L12 MnPt3(111) [Pm-3m, No. 221], slab thickness = 9.1 Å; DFT-PBE; average nearest-neighbor distance: 2.736 Å; film thickness measured between the outermost atomic centers: 6.849 Å; minimum nearest-neighbour distance: 2.714 Å
zinc-blende ZnS [F-43m]; WC; calculated band-gap energy: 2.02 eV [experiment: band gap = 3.66 eV (zincblende, 300 K, direct)]
Tl6SiGeF14 [Cmmm, No. 65]; RPBE (remark: doubtful: it includes the strain energy of another functional's geometry); alloy formation enthalpy from the P4/mbm parent compounds Tl3GeF7 and Tl3SiF7: 0.369 meV per atom
Ge2BiSbTe5 [Cm]; SevenNet-l3i5 (machine-learned potential); cell volume per atom: 33.0 Å³ per atom
HfZrGe2O8 [C222]; DFT-PBE; cell volume per atom: 12.7 Å³ per atom
B2CTe [R3m], sheet, 2 layers; DFT-PBEsol; DOS within ~0.2 eV of E_F: 0.219 states/eV per atom
Sr4BiSb [I4mm]; DFT-PBEsol; cell volume per atom: 37.0 Å³ per atom
MgO(001), slab thickness = 12.5 Å; DFT (LDA); ionization energy: 5.50 eV [experiment: MgO (Fm-3m): ionisation energy = 6.7 eV (MIES)]
PdIr3Si8 [Cmmm, No. 65]; MACE-MPA-0 (machine-learned potential); G_H: 26.97 GPa; aggregate Young's modulus Y (VRH): 77.01 GPa; frequency of the highest optical mode at Γ in the computed cell: 355.2 cm^-1
PbSi3C3Sn, sheet; DFT-r2SCAN (remark: doubtful); E_vac − E_F: 4.74 eV
WSSe [P3m1, No. 156], neutral point defect S_{i}, cell size N_atoms = 36; HSE06@PBE; calculated largest E_g near the Fermi energy: 1.043 eV; calculated gap between the highest occupied and lowest unoccupied levels: 1.043 eV [experiment: WSSe (P3m1): optical gap = 1.89 eV (film, 1 layer, 4 K, reflectance contrast and photoluminescence)]
MoSSe [Cm], sheet, 3 layers; PBE+D3(BJ); cleavage energy E_cl: 0.56 J m⁻²